First-principles data

Al2SiSe in I-42d, #122, constrained to the Al2SiTe lattice by DFT-r2SCAN -> computed smallest direct gap 1.759 eV
ScSbO4 in P21/c, #14 by DFT-HSE06 -> computed smallest direct gap 4.086 eV
CsHF in C2/m, at 4.5 GPa by DFT-HSE06 -> computed smallest direct gap 7.375 eV
CdAsP in C2, #5 by DFT-HSE06 -> computed smallest direct gap 1.767 eV
Mg2Cd3SeTe4 in R3m, #160, ε_biax = +2.4% in the (10-10) plane, all other strains zero by DFT-HSE06 -> computed smallest direct gap 1.316 eV, energy relative to the unstrained cell 10.49 meV/atom, mean in-plane stress, positive in tension 2.000 GPa
Y3Sc2GaN6 in P3m1, #156, constrained to the Y3Sc2InN6 lattice by revPBE0 -> computed smallest direct gap 2.707 eV
Sr4As2BrI in R-3m, #166 by r²SCAN0+SOC -> computed smallest direct gap 3.021 eV
Al4PAs2Sb in I-42m, +2% uniaxial strain along [100] by DD-RSH-CAM -> computed smallest direct gap 1.740 eV
TlPN2 in Fd-3m, #227, constrained to the CsPN2 lattice by DFT-HSE06 -> computed smallest direct gap 2.021 eV
ramsdellite titanium dioxide in Pnma, #62, constrained to the ZrO2 lattice by DFT-r2SCAN -> computed smallest direct gap 3.310 eV [measured: unstrained TiO2 (anatase, I41/amd): smallest direct gap = 3.5 eV]
Cs2BaCl2Br2 in I4/mmm, #139, constrained to the Cs2PbCl2Br2 lattice by M08-HX -> computed smallest direct gap 6.867 eV
ZnAlSiN3 in P21, #4 by DFT-HSE06 -> computed smallest direct gap 5.246 eV
ordered In0.875Al0.125As in R3m, #160 by DFT-HSE06 -> computed smallest direct gap 0.567 eV
TiClI3 in P63mc, #186, at 6 gigapascals by TASK -> computed smallest direct gap 1.804 eV
ordered Zr0.5Ti0.5O2 in I-4m2, #119 by DFT-PBEsol -> computed smallest direct gap 2.544 eV [measured: Zr0.5Ti0.5O2 (alloy, Pbcn): band gap = 3.65 eV (diffuse reflectance at room temperature)]
ceria (CeO2) in Fm-3m, #225, (001)-plane biaxial strain: +1% by DD-r²SCANH -> computed smallest direct gap 3.317 eV [measured: unstrained CeO2 (cubic fluorite, Fm-3m): smallest direct gap = 3.27 eV (powder, UV-vis absorption)]